DFT results

r2SCAN meta-GGA predicts that a substitutional As impurity at the Sn site (AsSn) (site 2 of 2) in Cu-Au-Sn compound Cu$_{5}$AuSn$_{2}$ in Amm2 (25% As doping) (remark: doubtful) has a lattice constant c of 9.677 Å. r2SCAN meta-GGA gives TlO$_{3}$Cl in R3m (remark: doubtful) a lattice constant c of 8.098 Å. As measured, TlO3Cl (R3m) has a = 6.061, c = 8.149 Å (KBrO3 type). DFT (PBEsol) gives RbK2ReO4 in I-4 (remark: doubtful) a lattice constant c of 7.894 Å. r2SCAN meta-GGA predicts that Ba2PtPd in P21/m (remark: doubtful: two programs disagree under PBEsol) has a lattice constant c of 8.800 Å. r²SCAN+rVV10 predicts that SnC$_{2}$O$_{4}$ (tin oxalate) in C2/c (remark: doubtful) has a lattice constant c of 8.162 Å. In the lab, it shows a = 10.33, b = 5.48, c = 8.2 Å (powder X-ray diffraction, on the paper's own axes). r2SCAN meta-GGA predicts that a substitutional Mg impurity at the In site (MgIn) (site 1 of 2) in Ca-In-Sn compound CaIn$_{6}$Sn in P4/mmm (1 out of 24) has a lattice constant c of 4.378 Å, a mean distance from the doped site to its 12 nearest neighbours of 3.310 Å and a change in volume per atom of -0.514 %. r2SCAN meta-GGA gives a substitutional P impurity at the O site (PO) in LaLuCu$_{2}$O$_{2}$Se$_{2}$ in P4mm (1 out of 8) a lattice constant c of 8.780 Å, a mean distance from the doped site to its 4 nearest neighbours of 2.614 Å and a change in volume per atom of 4.670 %. HSE06+D3 predicts that Ga4Te2SeS in Pm (remark: doubtful: two programs disagree under rev-vdW-DF2) has a lattice constant c of 8.584 Å and a β of the conventional cell of 102.4 °. HSE06 hybrid DFT gives S substituting for F (4-fold site) in Rb2KMnF6 in I4/m (1 in 18) a lattice constant c of 8.817 Å, a mean distance from the doped site to its nearest neighbour of 2.198 Å and a change in volume per atom of 4.120 %. DFT (PBEsol) gives Si substituting for Ga (site 2 of 3) in Sr2Au3Ga4Sb in C222 (1 in 12) a lattice constant c of 10.90 Å, a mean distance from the doped site to its 4 nearest neighbours of 2.524 Å and a change in volume per atom of -0.572 %. rev-vdW-DF2 predicts that Se2O in C2 has a lattice constant c of 4.394 Å and a density of 5.064 g/cm³. r2SCAN meta-GGA predicts that a substitutional Cl impurity at the Se site (ClSe) (site 2 of 2) in sodium palladium selenide (Na$_{2}$PdSe$_{2}$) in Cmc2$_{1}$ (12.5% Cl doping) (remark: doubtful) has a lattice constant c of 11.35 Å. r2SCAN meta-GGA gives a substitutional P impurity at the S site (PS) in HgGe$_{2}$S$_{2}$ in R$\bar{3}$m (1 out of 14) (remark: doubtful: two programs disagree under PBEsol) a lattice constant c of 32.32 Å. r2SCAN meta-GGA gives a substitutional W impurity at the Hf site (WHf) (site 1 of 2) in magnesium hafnium selenide (MgHf$_{4}$Se$_{8}$) in R$\bar{3}$m (1 out of 8) (remark: doubtful: two programs disagree under PBEsol) a lattice constant c of 19.57 Å. HSE06 hybrid DFT predicts that a substitutional As impurity at the O site (AsO) in anatase titanium(IV) oxide (1 out of 20) has a lattice constant c of 9.731 Å, a mean distance from the doped site to its 3 nearest neighbours of 2.431 Å and a change in volume per atom of 6.409 %. r2SCAN meta-GGA gives strontium platinum gallium silicide (Sr$_{2}$Pt$_{4}$Ga$_{3}$Si) in C222 a lattice constant c of 9.996 Å. HSE06 hybrid DFT gives H substituting for O in scheelite-type SrMoO4 in I41/a (12.5% H) a lattice constant c of 11.99 Å, a mean distance from the doped site to its nearest neighbour of 1.743 Å and a change in volume per atom of 0.120 %. DFT (PBEsol) gives a substitutional W impurity at the vanadium site (W$_{\mathrm{V}}$) in V-Ni-Ga compound VNi$_{2}$Ga in I4/mmm (1 out of 8) (remark: doubtful) a lattice constant c of 6.139 Å. r2SCAN meta-GGA predicts that a substitutional F impurity at the P site (FP) in cadmium germanium diphosphide chalcopyrite (1 out of 16) has a lattice constant c of 10.58 Å, a mean distance from the doped site to its 4 nearest neighbours of 2.502 Å and a change in volume per atom of -1.752 %. r2SCAN meta-GGA gives a substitutional Si impurity at the Ga site (SiGa) (11-fold site) in Ti-Ir-Ga compound TiIrGa$_{5}$ in P4/mmm (20% Si doping) a lattice constant c of 6.406 Å, a mean distance from the doped site to its 11 nearest neighbours of 2.762 Å and a change in volume per atom of -1.465 %. r2SCAN meta-GGA predicts that Si substituting for C (site 2 of 2) in Sc8C4N in R-3m (25% Si) has a lattice constant c of 16.44 Å, a mean distance from the doped site to its 6 nearest neighbours of 2.512 Å and a change in volume per atom of 8.033 %. r2SCAN meta-GGA gives a substitutional Sc impurity at the Ti site (ScTi) in titanium niobium germanide (Ti$_{2}$Nb$_{3}$Ge$_{3}$) in P6$_{3}$/mcm (1 out of 8) (remark: doubtful: the cells may differ in a second way, such as a distortion that only some of them made, so their differences needn't come from the stated change) a lattice constant c of 5.216 Å and a change in volume per atom of 1.292 %. r2SCAN meta-GGA gives Pd substituting for Ni (4-fold site) in Ca2RhNi3Sb4 in C222 (1 in 9) a lattice constant c of 10.13 Å, a mean distance from the doped site to its 4 nearest neighbours of 2.726 Å and a change in volume per atom of 0.774 %. r²SCAN+rVV10 predicts that a substitutional Au impurity at the Pt site (AuPt) in PtN$_{2}$O$_{2}$ in R$\bar{3}$m (1 out of 7) (remark: doubtful) has a lattice constant c of 23.59 Å.